- PtCo5Al6 (Cmmm): SevenNet-l3i5 (machine-learned potential) GH 67.16 GPa, Young's modulus (Voigt–Reuss–Hill average) 179.9 GPa, Poisson's ratio (Hill) 0.340, aggregate compressional wave velocity VP 6.097 km s⁻¹, transverse wave speed cT in a polycrystalline solid 3.006 km s⁻¹, Debye temperature (elastic) 437.3 K
- Sc₂S (P6₃mc, no. 186), at 2 GPa: MACE-MPA-0 (machine-learned potential) volume 20.2 Å³/atom
- GaAl₄As₅ (I4̄m2, no. 119), -1% strain applied along the [110] axis: r2SCAN hole effective mass (harmonic mean over directions) 0.274 m₀, energy relative to the unstrained structure 0.593 meV atom⁻¹, applied uniaxial stress (σ > 0 for tension) -0.806 GPa
- Ca₂Co₃Cd (R3̄m, no. 166): LDA total magnetic moment per atom 0.51 μB per atom
- Ge₈SiC₇ (P3m1, no. 156), -0.8% (0001) biaxial strain: r²SCAN+rVV10 volume 13.4 Å³/atom
- ScPdGa (P6₃/mmc, no. 194): PBEsol+DMFT largest paramagnetic-state d-shell local moment at long times 0.014 Bohr magnetons, largest equal-time local magnetic moment of any d shell 0.785 Bohr magnetons, quasiparticle mass renormalization 1.007
- Li₃AcAs₂ (P3̄m1, no. 164): SevenNet-l3i5 (machine-learned potential) GH 20.57 GPa, Young's modulus (Voigt–Reuss–Hill average) 53.33 GPa, stiffness matrix element C11 80.95 GPa, stiffness matrix element C12 20.54 GPa, stiffness matrix element C13 26.87 GPa, stiffness matrix element C33 83.06 GPa
- InGaS2Se (Cm): HSE12 computed direct band gap 1.778 eV
- WS₂ (P6̄m2, no. 187), at 3 GPa: HSE06+D3 computed direct band gap 2.504 eV, hole effective mass (harmonic mean over directions) 0.736 m₀; vs lab value: WS2 (P63/mmc) at ambient pressure: smallest direct gap 1.98 eV (300 K, A exciton transition energy, exciton binding not added); WS2 (single layer, P63/mmc): hole mass 0.4 m_e (monolayer, film, 110 K, ARPES)
- Re₃Pt (Pm3̄m, no. 221), in the Mn₃Pt lattice: PBEsol computed electronic band gap 0.00 eV
- CsCdCoH₆ (P312, no. 149), at 3 GPa: PBEsol (remark: doubtful) hole effective mass (harmonic mean over directions) 7.779 m₀
- FeNiF₆ (R3̄, no. 148): AM05 density of states within about 0.2 eV of the Fermi energy 0.333 states/eV per atom, spin polarization near EF 21.96 %, highest spin magnetic moment among all atomic sites 3.600 Bohr magnetons
- WMoO₆ (P4/mmm, no. 123), at 5 GPa: PBEsol volume 13.4 Å³/atom
- Fe₂Ru₉Cu (P4/mmm, no. 123), +1.5% (001) biaxial strain: PBEsol computed electronic band gap 0.00 eV
- TiSe₂ (R3̄m, no. 166): HSE06+D3(BJ) (remark: doubtful: it includes the strain energy of another functional's geometry) formation energy from the elements -1.25 eV per atom
- Cd5ZnS4TeSe (Pm): HSE06 computed direct band gap 1.266 eV
- SrCa2WN4 (Pmn21): PBEsol median of the optical transition energies 6.054 eV
- AuPF₆ (C2/c, no. 15): LDA (remark: doubtful: it includes the strain energy of another functional's geometry) total energy with respect to the Fm3̄m structure -64.45 meV atom⁻¹
- K₆AsBi (P6̄m2, no. 187), -1% (101̄0) biaxial strain: SevenNet-l3i5 (machine-learned potential) volume 42.4 Å³/atom
- NaAlS₂ (R3m, no. 160), in the AgAlS₂ lattice: r2SCAN median of the optical transition energies 7.349 eV
- Rh₄NiCu₅ (P3m1, no. 156), +1% (0001) biaxial strain: r2SCAN total magnetic moment per atom 0.15 μB per atom
- V₄Mo₃Fe (P4/mmm, no. 123): LAK (remark: doubtful) density of states within about 0.2 eV of the Fermi energy 0.535 states/eV per atom, spin polarization near EF 14.16 %, highest spin magnetic moment among all atomic sites 2.708 Bohr magnetons
- C₆H₁₀INPbS₂ (P1̄, no. 2): vdW-DF3-opt1 (remark: doubtful) electron effective mass m* 1.90 m₀
- Y4SiGeS2 (Cmmm): PET-OMat-S (machine-learned potential) frequency of the lowest Γ-point optical mode (negative values denote imaginary frequencies) 99.90 1/cm